PBEsol predicts that rhombohedral NiCu₂Ru₅ in R3̄m has a unit cell dimension a of 4.155 angstrom, a unit cell dimension c of 20.34 angstrom, a mass per unit volume of 11.32 g/cc and an average distance from each atom to its closest neighbor of 2.509 angstrom.

r2SCAN gives orthorhombic ordered Hg₀.₈Zn₀.₂Se₀.₈Te₀.₂ in Imm2 ((001) biaxial strain, ε = +1%) a unit cell dimension a of 4.389 angstrom, a lattice parameter b of 4.415 angstrom, a unit cell dimension c of 30.49 angstrom, a mass per unit volume of 7.372 g/cc, an average distance from each atom to its closest neighbor of 2.649 angstrom and a shortest Hg–neighbor distance in the first coordination shell of 2.682 angstrom.

rVV10 gives C24H12F6 in P-1 a unit cell dimension a of 9.236 angstrom, a lattice parameter b of 9.802 angstrom, a unit cell dimension c of 9.984 angstrom, a mass per unit volume of 1.612 g/cc and an average distance from each atom to its closest neighbor of 1.209 angstrom. As measured, it has a = 9.624, b = 9.777, c = 10.267 Å (single crystal, 293 K, single-crystal X-ray diffraction, on the paper's own axes).

PBEsol gives monoclinic Bi₂AgS₃Cl in P2₁/m ((001) biaxial strain, ε = -2%) a unit cell dimension a of 7.490 angstrom, a lattice parameter b of 3.888 angstrom, a unit cell dimension c of 10.93 angstrom, a mass per unit volume of 7.040 g/cc, an average distance from each atom to its closest neighbor of 2.701 angstrom and a shortest Bi–neighbor distance in the first coordination shell of 2.618 angstrom. As measured, Bi2AgS3Cl (P21/m) has a = 7.765, b = 3.999, c = 10.829 Å (X-ray diffraction, on the paper's own axes).